First-principles data

DFT (r2SCAN) gives trisodium phosphate (Na₃PO₄) (space group No. 198) a density ρ of 2.73 g/cc, an energy relative to competing phases of 54 meV/atom and a cohesive energy of 4.56 eV/atom. Experiment gives Na3PO4 (P-421c) a cohesive energy of 3550.7 kJ/mol (enthalpy of atomisation at 298 K).
G0W0 from r2SCAN gives Hf5O9S (space group P21/c) a computed G0W0 band gap of 3.61 eV.
DFT (r2SCAN) predicts that boron nitride (BN) (space group No. 216) has a formation energy from the elements of -1.32 eV/atom. As measured, it has a formation enthalpy of -266.1 kJ/mol (cubic (c-BN), 298 K).
r2SCAN+rVV10 predicts that Li₂AgAlAs₂ (space group No. 122) has a bulk modulus K of 63 GPa.
DFT (r2SCAN) gives the (110) face of YWN₃ (space group No. 15) (remark: perhaps lowered by a distortion) an E_surf of 1.36 J m⁻².
DFT (r2SCAN) predicts that the (100) face of Ta₃Co₄Be₇B (space group No. 225) (no spin) has an E_surf of 2.92 J m⁻².
hybrid DFT (HSE06) gives NaLuI₄ (space group No. 13) a computed E_gap of 4.24 eV.
DFT (r2SCAN) gives Hg₂SiSe₄ (space group No. 82) a computed E_gap of 1.12 eV.
DFT (r2SCAN) gives the (001) face of CsNbTeO₆ (space group No. 46) an E_surf of 0.93 J m⁻².
r2SCAN+rVV10 gives spinel CdSc₂S₄ a net magnetic moment μ of 0.00 Bohr magnetons per atom.
DFT (r2SCAN) gives the (010) face of La₃AlC (space group No. 74) an E_surf of 0.77 J m⁻².
DFT (r2SCAN) gives Ni₂Al₄Se (space group No. 166) a formation energy from the elements of -0.58 eV/atom.
RPBE predicts that the (101̄0) face of LaMg₄Zn (space group No. 187) (remark: on the LaMg side of (10−10), next to La and Mg) has a RPBE energy barrier for N₂ dissociation from the molecularly adsorbed state of 0.61 eV and a DFT-RPBE energy of side-by-side N₂ dissociation products of -2.88 eV.
DFT (r2SCAN) gives the (201) face of CaRhAl (space group No. 62) a work function of 3.36 eV.
DFT (r2SCAN) predicts that LaSc(BO₃)₂ (space group No. 4) has a formation energy from the elements of -3.27 eV/atom.
DFT (r2SCAN) predicts that Hf6Zr7AsN12 (space group P-6m2) has a formation energy from the elements of -1.87 eV/atom.
DFT (r2SCAN) predicts that YScMg₁₄ (space group No. 38) has a computed E_gap of 0.00 eV.
DFT-PBEsol gives the (0001) face of Mo₂Au₂CO₂ (space group No. 166) a work function of 7.12 eV.
DFT (r2SCAN) predicts that LiSrYMg3N4 (space group Pc) has a V/N of 13.2 Å³/atom.
DFT (r2SCAN) gives Mn₂CoAs₃ (space group No. 164) a bulk modulus K of 90 GPa.
DFT (r2SCAN) gives the (100) face of Sr₂MgGeO₅ (space group No. 46) an E_surf of 1.20 J m⁻².
DFT-PBEsol predicts that La₄Ni₃ (space group No. 220) has a density ρ of 7.36 g/cc, an energy relative to competing phases of 44 meV/atom and a N(E_F) of 1.14 per eV per atom.
r2SCAN+rVV10 predicts that NaPtGa2 (space group R-3m) has a V/N of 18.7 Å³/atom.
hybrid DFT (HSE06) gives LiMgVO₄ (space group No. 63) a computed minimum direct energy gap of 5.20 eV. Measurements on it find a band gap of 3.43 eV (powder, UV-Vis diffuse reflectance).
r2SCAN+rVV10 predicts that NdSbTe (space group P4/nmm) has an average surface energy of the equilibrium crystal shape of 0.65 J m⁻², a percentage area of the main crystallographic form in the equilibrium habit of 50 %, an equilibrium morphology flatness of 1.43, an elongation of the Wulff shape of 1, a Wulff shape sphericity Ψ of 0.89 and a nanoparticle formation energy (size 5 nm) of -1.243 eV/atom.
r2SCAN+U predicts that Ca10CoCr9O38(O2) (space group C2) has a density ρ of 3.16 g/cc.
hybrid DFT (HSE06) predicts that Na₇CuCl₈ (space group No. 225) has a computed E_gap of 3.96 eV.
DFT (r2SCAN) predicts that NaSr₂Ir₆Be₂B₄ (space group No. 70) has a net magnetic moment μ of 0.00 Bohr magnetons per atom.
vdW-DF-cx gives Er3O3SeCl (space group P4/nmm) a density ρ of 8.37 g/cc and an energy relative to competing phases of 29 meV/atom.
r2SCAN+U+rVV10 predicts that the (110) surface of La3CuO6 (space group P2/m) has an E_vac − E_VBM of 5.46 eV.
DFT (LDA) gives the (110) face of Ir₃Sn₇ (space group No. 229) an E_surf of 1.05 J m⁻².
DFT (r2SCAN) gives Ca₃C₃Se (space group No. 187) a modulus of rigidity of 32 GPa and an elastic modulus (E) of 83 GPa.